Simulation summary

Q: What does DFT (r2SCAN) give for InSc₃YN₅ (space group No. 44)?
A: The volume is 12.4 Å³ per atom.

Task: estimate the PET-OMat-S (machine-learned potential) result for VCsS₂O₈ (space group No. 12) (remark: without LO-TO splitting).
Answer: highest zone-center phonon frequency 1199 cm⁻¹

Task: estimate the DFT (PBEsol) result for HfSc₂CaO₆ (space group No. 123).
Answer: formation energy -2.90 eV per atom

Q: What does GW (G0W0 from r²SCAN) give for GeN (space group No. 58) (remark: doubtful: the result may owe much to the strain of another method's geometry)?
A: The calculated smallest direct gap is 2.403 eV.

Task: estimate the DFT-LDA result for MoV₂Se₄Te₂ (space group No. 187) (remark: doubtful: the smearing may have much effect on the result).
Answer: net magnetic moment 0.10 μB per atom

Q: What does MACE-MPA-0 (machine-learned potential) give for SrBaGeAs₂ (space group No. 4) ((001) biaxial strain, ε_∥ = +1.5%, ε_⊥ = 0)?
A: The energy relative to the unstrained cell is 3.571 meV/atom and the mean in-plane stress, positive in tension is 1.216 GPa.

Q: What does PET-OMAD-S (machine-learned potential) give for rhombohedral Bi (under biaxial strain of +1% in the (10-10) plane)?
A: The energy relative to the unstrained cell is 1.022 meV/atom and the mean in-plane stress, positive in tension is 0.474 GPa.

Q: What does mBEEF give for CoBa₂B₂O₆ (space group No. 166) (under biaxial strain of +3.6% in the (0001) plane)?
A: The net magnetic moment is 0.27 μB per atom.

Q: What does hybrid DFT (HSE06) give for MgAu₄Ca₅ (space group No. 123) (-1.2% uniaxial deformation along [001])?
A: The density of states within about 0.2 eV of the Fermi level is 0.463 states/eV per atom.

Q: What does PET-OMat-S (machine-learned potential) give for Ni₈Pd₂CoMn (space group No. 2) (under biaxial strain of +0.8% in the (001) plane)?
A: The volume is 11.9 Å³ per atom.

Q: What does DFT (r2SCAN) give for NbBiO₄ (space group No. 36) (-2% uniaxial deformation along [010])?
A: The volume is 13.7 Å³ per atom.
In the lab, unstrained NbBiO4 (P-1) shows a volume of 13.55 Å³/atom (diffraction).

Task: estimate the DFT (r2SCAN) result for Ga₃Co₂Mg₂ (space group No. 12).
Answer: shortest distance from Ga to its first shell of neighbours 2.324 Å and longest distance from Ga to its first shell of neighbours 3.155 Å

Q: What does DFT (PBEsol) give for CoAu₅ (space group No. 65) (antiferromagnetic order between adjacent (001) planes)?
A: The net magnetic moment is 0.00 μB per atom.

Q: What does DFT-LDA give for W2Si (space group P-31m) (+2% biaxial strain in the (0001) plane)?
A: The reflectance at 589 nm is 52.34 %, the refractive index at 589 nm is 4.759, the extinction coefficient at 589 nm is 2.603, the refractive index at 193 nm is 1.485 and the extinction coefficient at 193 nm is 2.819.

Task: estimate the DFT (r2SCAN) result for TiNi6Zn (space group P-6m2).
Answer: volume 11.2 Å³ per atom

Task: estimate the DFT (r2SCAN) result for Ti₇HfB₄N₄ (space group No. 8).
Answer: calculated band gap 0.00 eV

Q: What does LAK give for Ta2WMoSe8 (space group P-6m2)?
A: The density of states within about 0.4 eV of the Fermi level is 0.336 states/eV per atom.

Task: estimate the DFT-LDA result for C₁₈H₁₆O₄S₂ (space group No. 14).
Answer: volume 9.1 Å³ per atom
Experiment gives it a volume of 10.39 Å³/atom (293 K, diffraction).

Task: estimate the r²SCAN0 result for InCuTe₂ (space group No. 122) (under biaxial strain of -2% in the (001) plane).
Answer: calculated band gap 1.82 eV
Experimentally, unstrained InCuTe2 (I-42d) has a band gap of 1.06 eV.

Task: estimate the rVV10 result for TaZr₂S₅Te (space group No. 8) (under biaxial strain of -0.5% in the (001) plane).
Answer: energy relative to the unstrained cell 0.463 meV/atom and mean in-plane stress, positive in tension -0.645 GPa

Q: What does GAM give for SnAlFe₁₄ (space group No. 65)?
A: The calculated band gap is 0.00 eV.

Q: What does DFT (PBEsol) give for PbGe8Si3 (space group P3m1)?
A: The volume is 23.3 Å³ per atom.

Task: estimate the MACE-MPA-0 (machine-learned potential) result for V3B4 (space group Immm) (+1.5% uniaxial strain along [001]).
Answer: volume 8.7 Å³ per atom
When unstrained V3B4 (Immm) is measured, the volume is 8.52 Å³/atom (diffraction).

Task: estimate the rVV10 result for C₁₀H₁₆O₅ (space group No. 1) (under 2 GPa pressure).
Answer: lowest optical phonon at the zone centre (negative if imaginary) 77.40 cm⁻¹